Computed values

With PBEsol, we obtain for Co (Fm-3m) a volume of 10.4 Å³/atom. In the lab, it shows a volume of 11.13 Å³/atom (diffraction).

With LDA, we obtain for Ba$_2$ZrTiO$_6$ (Fm-3m) a formation energy of -3.65 eV/atom.

With B3LYP, we obtain for Sn$_3$Si$_5$ (P-43m) (-2.4% uniaxial strain along [111]) (remark: doubtful: the step to a band edge, which was taken from another method's bands, may not hold here) a calculated smallest direct gap of 1.497 eV.

Calculations on Mg$_3$ZnO$_4$ (R-3m) with PBE yield an energy relative to the P4/mmm structure of 1.01 meV/atom.

With SevenNet-l3i5 (machine-learned potential), we obtain for Sr2TiTaSe6 (P4/mmm) a formation energy of -1.21 eV/atom.

Calculations on InGaO3 (R3c) with HSE06@PBE yield a calculated smallest direct gap of 3.349 eV. When InGaO3 (β-Ga2O3 type, C2/m) is measured, the band gap is 3.3 eV (approximate).

With r2SCAN, we obtain for In3P2As (P3m1) (remark: doubtful: it includes the strain energy of another functional's geometry) a formation energy of -0.38 eV/atom.

With HSE06, we obtain for Cs$_2$ClBr (P4/mmm) (+3.6% biaxial strain in the (001) plane, other dimensions held) a calculated band gap of 5.65 eV.

Calculations on RbLiTa$_2$O$_6$ (R3) (on the lattice of KLiTa2O6) with HSE06@PBE yield a calculated band gap of 4.41 eV.

With r2SCAN, we obtain for W$_3$MoTe$_8$ (P-6m2) (remark: doubtful) a mean electron effective mass of 0.50 m_e.

With PBEsol, we obtain for Hf$_2$VCN$_2$ (Imm2) (-3% biaxial strain in the (010) plane) (remark: not the ground state; doubtful) a volume of 10.3 Å³/atom.

Calculations on CoPt$_2$Ni$_9$ (P4/mmm) with PET-OMat-S (machine-learned potential) yield a lowest optical phonon at the zone centre (negative if imaginary) of 83.07 cm⁻¹.

Calculations on ThAl2 (P6/mmm) (-1.2% uniaxial strain along [0001]) with r2SCAN yield a density of states within about 0.2 eV of the Fermi level of 0.213 states/eV per atom, a mean Fermi velocity of 4.469 10⁵ m/s, an energy relative to the unstrained cell of 0.890 meV/atom and a uniaxial stress, positive in tension of -0.902 GPa.

Calculations on WMo$_3$S$_8$ (Pmm2) (+5.4% shear strain between [100] and [010]) with HSE06 yield a calculated band gap of 1.33 eV.

Calculations on a 2D slab of SbNbSe$_4$ (+0.75% biaxial strain in its plane) with RPBE yield a work function of 5.26 eV.

With AM05, we obtain for W$_2$TiIrO$_8$ (Cmm2) a volume of 10.9 Å³/atom.

With PBE, we obtain for HfZrTaN$_3$ (P3m1) a density of 11.85 g/cm³, a mean distance to the nearest neighbour of 2.240 Å, a lattice constant a of 3.198 Å, a lattice constant c of 15.60 Å and a mean distance from the Ta site to its 6 nearest neighbours of 2.219 Å.

Calculations on Na6ZnSn2 (C2/m) with SCAN yield a density of states within about 0.2 eV of the Fermi level of 0.070 states/eV per atom.

Calculations on Al$_4$SeS$_3$ (Pm) with PET-OMat-S (machine-learned potential) yield a shear modulus (Hill average) of 17.70 GPa, a Young's modulus (Hill average) of 44.62 GPa, a Poisson's ratio (Hill average) of 0.261, a longitudinal speed of sound in a polycrystal of 4.777 km/s, a transverse speed of sound in a polycrystal of 2.718 km/s and an elastic Debye temperature of 309.6 K.

Calculations on Mo2CoS4 (C2/m) with PBE yield a lattice constant a of 12.39 Å, a lattice constant b of 3.201 Å, a lattice constant c of 5.920 Å, a density of 5.904 g/cm³, a mean distance to the nearest neighbour of 2.332 Å and a β of the conventional cell of 114.8 °. As measured, Mo2CoS4 (C2/m) has a = 13.091, b = 3.277, c = 5.897 Å (diffraction, on the paper's own axes).

With SevenNet-l3i5 (machine-learned potential), we obtain for SrAuBi (P63/mmc) (+1% biaxial strain in the (10-10) plane) an energy relative to the unstrained cell of 0.811 meV/atom and a mean in-plane stress, positive in tension of 0.414 GPa.

Calculations on LiCu$_4$PAs$_2$ (P4/mmm) with LAK yield a density of states within about 0.2 eV of the Fermi level of 0.465 states/eV per atom.

Calculations on Y$_3$ScO$_6$ (R3) with SevenNet-0 (machine-learned potential) yield a volume of 14.2 Å³/atom.

Calculations on HfZrGe$_2$O$_8$ (Cm) (on the lattice of HfZrTi2O8) with RPBE yield a mean electron effective mass of 0.59 m_e.